Al$_{2}$O$_{4}$Pd (space group P2$_{1}$/c)
functional: r²SCAN
formation enthalpy: -2.38 eV atom⁻¹

Al$_{2}$Ga$_{3}$N$_{5}$ (space group P2$_{1}$)
functional: r²SCAN
formation enthalpy: -1.04 eV atom⁻¹

Ir2Si3Te3 (space group R-3)
functional: r²SCAN+D4
formation enthalpy: -0.45 eV atom⁻¹

hexagonal Bi$_{2}$Ge$_{2}$Te$_{5}$
functional: rev-vdW-DF2
formation enthalpy: -0.16 eV atom⁻¹
measured: formation enthalpy = -210 kJ/mol (powder, 298 K, EMF of concentration cells)

InO$_{4}$Zn$_{2}$ (space group C2/m)
functional: r²SCAN
formation enthalpy: -1.50 eV atom⁻¹

Al2WN4 (space group Fd-3m)
functional: r²SCAN
formation enthalpy: -1.02 eV atom⁻¹

Co$_{2}$CuIn$_{2}$NiZr$_{2}$ (space group P$\bar{4}$m2)
functional: r²SCAN
formation enthalpy: -0.35 eV atom⁻¹

Li$_{2}$O$_{9}$Tc$_{4}$ (space group C2/c)
functional: r²SCAN
formation enthalpy: -1.73 eV atom⁻¹

Fe$_{5}$GeZr (space group P6$_{3}$/mmc)
functional: r²SCAN
formation enthalpy: -0.06 eV atom⁻¹

Cu$_{2}$FeMg (space group R3m)
functional: r²SCAN
formation enthalpy: 0.07 eV atom⁻¹

BaCoTe3 (space group P4mm, No. 99)
functional: r²SCAN
formation enthalpy: -0.75 eV atom⁻¹

Ag$_{3}$Bi$_{2}$Sn$_{5}$ (space group P4/mmm)
functional: r²SCAN+rVV10
formation enthalpy: 0.15 eV atom⁻¹